Simulation summary

DFT-PBE run on KCd₄As₃ (R3̄m, rhombohedral) finished: volume = 27.4 Å^3/atom [experiment: volume = 25.91 Å³/atom (200 K, diffraction)]
PBEsol+DMFT at 600 K run on α-MnSe (Fm-3m), double counting: following, kelvin: 600 finished: magnetic-ion contribution to the states at the poorer edge of that gap = 0.0 %
an optimally tuned hybrid (PBE-based) run on Be3(SO4)2Cl2 (I-4) finished: computed direct–fundamental bandgap difference (optimally tuned hybrid functional) = 0.07 eV, optimally tuned short-range exact-exchange fraction = 49.8 %, position variance ⟨r²⟩ − ⟨r⟩² of the tuning Wannier function = 1.28 Å²
hybrid DFT (HSE06) run on BaAgP (P-6m2) finished: magnetic moment per atom = 0.00 μ_B/atom
DFT (r2SCAN) run on Ca₂CuO₂Cl₂ (I4/mmm, tetragonal) finished: calculated density = 3.63 g/cc, formation energy ΔE_cp relative to the most competing phases = -2 meV/atom, cohesion energy = 4.67 eV/atom
DFT-PBE run on EuMgSi (Pnma, orthorhombic) finished: magnetic moment per atom = 2.33 μ_B/atom [experiment: saturation moment per atom = 2.3 μB (powder, 3 K, vibrating sample magnetometry)]
DFT (r2SCAN) run on Rb₂Te₅ (C2/m, monoclinic) finished: rigidity modulus = 8 GPa, elastic modulus = 20 GPa
DFT (r2SCAN) run on Er₄InSb₅ (R3̄m, rhombohedral) finished: calculated density = 8.01 g/cc, formation energy ΔE_cp relative to the most competing phases = 115 meV/atom, DOS at the Fermi level = 0.25 per eV per atom